Calculated properties

| Compound | Space group | experiment | Functional | Cell parameter a [Å] | Lattice parameter c [Å] |
|---|---|---|---|---|---|
| α-Sr$_2$VO$_4$ | #139 | a = 3.837, c = 12.569 Å (single crystal, single-crystal diffraction) | r²SCAN | 3.796 | 12.70 |